Crystal & Space group & Case & Theory & Remark & Result & observed \\
\hline
Be15AlSi16As32 & I-4 & - & r²SCAN & - & net magnetic moment μ 0.00 Bohr magnetons per atom & - \\
DyZrSb & No. 139 & - & r²SCAN & - & ρ$_{calc}$ 8.24 g/cc; energy relative to the most stable decomposition products -11 meV per atom; DOS(E$_F$) 0.91 per eV per atom & - \\
MnP-type CoAs & - & - & r2SCAN, with faces that a learned potential relaxed and DFT didn't & - & E$_{form}$ of a 5 nm particle from MLFF-relaxed slabs not re-relaxed in DFT -0.046 eV per atom & - \\
Y2Br3 & C2/m & - & HSE06 & - & computed direct band gap 1.25 eV; computed band gap including spin-orbit coupling 1.18 eV & - \\
Sr$_{16}$Nb$_7$AsO$_{24}$N$_8$ & No. 38 & - & r²SCAN & - & ρ$_{calc}$ 5.33 g/cc; energy relative to the most stable decomposition products 32 meV per atom; cohesive energy (E$_{coh}$) 5.86 eV per atom & - \\
TiTaSbO$_6$ & No. 9 & - & r²SCAN & - & ΔE$_f$ -2.72 eV per atom & - \\
AgZnGaSe$_3$ & No. 20 & - & r²SCAN & - & ΔE$_f$ -0.63 eV per atom & - \\
Al$_2$Te$_2$Se & No. 44 & (110) facet & the study of adsorption in HSE06 (starting from r2SCAN+rVV10's structures) & - & E$_{ads}$ of CO (HSE06) -0.52 eV & - \\
orthorhombic SrPbO$_3$ & No. 62 & - & HSE06 (on a learned potential's structures, which DFT didn't relax again where its forces were small, with any size correction from that potential's own relaxations, and in HSE06's lattice) & here with no correction for the supercell's size & E$_m$ (Cu_i, lowest-barrier path, HSE06) 0.457 eV & - \\
Ca$_2$BiScO$_6$ & No. 14 & - & HSE06 & - & computed direct band gap 3.88 eV; computed band gap including spin-orbit coupling 3.76 eV & - \\
Ga$_{26}$AlN$_{27}$ & No. 225 & - & r2SCANh & - & ΔE$_f$ -0.24 eV per atom & - \\
Ti5TaC5 & C2/m & - & PBEsol & - & ρ$_{calc}$ 6.59 g/cc; energy relative to the most stable decomposition products 24 meV per atom; DOS(E$_F$) 0.35 per eV per atom & - \\
Mo$_3$Ge & No. 133 & - & r²SCAN & - & ρ$_{calc}$ 9.69 g/cc; energy relative to the most stable decomposition products 165 meV per atom; cohesive energy (E$_{coh}$) 5.18 eV per atom; DOS(E$_F$) 0.60 per eV per atom & Mo3Ge (cubic, Pm-3n): density 9.7 g/cm³ \\
TlBi & P21/m & - & r2SCAN+rVV10 & - & bulk modulus B 37 GPa & - \\
CdGa10O16 & R3m & - & r²SCAN & - & shear modulus of elasticity 70 GPa; Young's modulus (Y) 186 GPa & - \\
Ag$_2$CuAsO$_4$ & No. 1 & $\mathrm{Fe_{Ag}}$ & the study of a defect (r2SCAN, along one configuration coordinate) & - & full width at half maximum of the defect emission at 300 K 0.33 eV; total Huang-Rhys (HR) factor of the defect centre 8.0 & - \\
corundum-type Mg4Ta2O9 & P-3c1 & - & HSE06 & without LO-TO splitting & top zone-centre optical mode 830 1/cm & highest zone-centre phonon 823 cm⁻¹ (powder, 84 K, Raman scattering) \\
Mg$_2$Ge$_2$As$_3$P & No. 5 & $\mathrm{Te_{i}}$ & r2SCAN, against HSE06's band edges & - & donor ionization energy ΔE$_D$ from the conduction band edge 1.28 eV; acceptor level above the VBM 1.56 eV; deepest defect energy level (above the VBM or below the CBM, whichever is closer) 0.49 eV & - \\
Cu2GaBSe4 & I-4 & - & r²SCAN & - & energy separation to the next conduction band at the CBM 0.73 eV; minimum VB1–VB2 splitting over states near the VBM 0.06 eV; minimum eigenvalue of the hole effective-mass tensor 0.68 m₀; hole effective mass in the heaviest direction 0.89 m₀; energy separation between the VBM and the opposite-spin valence band edge 0.00 eV; energy separation to the next band at the valence band maximum 0.12 eV & - \\
2H-WSe$_2$ & No. 194 & - & the single-layer tool (HSE06, on r2SCAN+D4's structure) & - & E$_g$ (HSE06, freestanding monolayer) 2.02 eV & - \\
Ti4N5 & I4/m & (100) surface & r2SCAN+rVV10 & - & surface energy per unit area 1.77 J/m² & - \\
Tl$_2$CdSnS$_4$ & No. 121 & - & the study of doping limits (r2SCAN+rVV10, against HSE06's band edges) & - & n-type doping limit below the CBM 0.25 eV & - \\
YMoO$_3$ & No. 62 & - & r2SCAN+U+rVV10, without spin-orbit coupling, averaged at 300 K, over all directions & - & mean hole effective mass m$_h$* 3.87 m₀ & - \\
Zr$_2$Nb$_3$Re & No. 166 & (02$\bar{2}$1) facet & r²SCAN & - & surface energy per unit area 2.32 J/m² & - \\
hexagonal GeSb4Te7 & P-3m1 & no spin & r2SCAN+rVV10 & - & ΔE$_f$ -0.12 eV per atom & GeSb4Te7 (layered tetradymite-like, P-3m1): formation enthalpy -135.32 kJ/mol (298 K, silver-saturated, extrapolated from 455-505 K, EMF of galvanic cells) \\
Mn$_3$Cu & No. 12 & - & r²SCAN & - & ρ$_{calc}$ 6.88 g/cc; energy relative to the most stable decomposition products 55 meV per atom; cohesive energy (E$_{coh}$) 3.43 eV per atom; DOS(E$_F$) 0.33 per eV per atom & - \\
YbBi2 & Cmcm & - & r2SCAN+rVV10 & - & bulk modulus B 49 GPa & - \\
Ta$_4$Os & No. 166 & (01$\bar{1}$8) facet & r²SCAN & - & surface energy per unit area 3.01 J/m² & - \\
MnTa$_4$C$_2$S$_4$ & No. 10 & - & r2SCAN+rVV10 & - & shear modulus of elasticity 80 GPa; Young's modulus (Y) 199 GPa & - \\
BaOsGa$_3$ & No. 221 & (310) facet & PBEsol & perhaps lowered by a distortion & surface energy per unit area 1.20 J/m² & - \\
Mg$_2$Ni$_3$Si Laves phase & - & (01$\bar{1}$2) facet & r²SCAN & on (01−12), next to Ni & E$_{FS}$(H$_2$S dissociation, adjacent fragments, r²SCAN) -3.12 eV & - \\
Cu$_2$Si & No. 189 & - & r²SCAN & - & ΔE$_f$ 0.03 eV per atom & - \\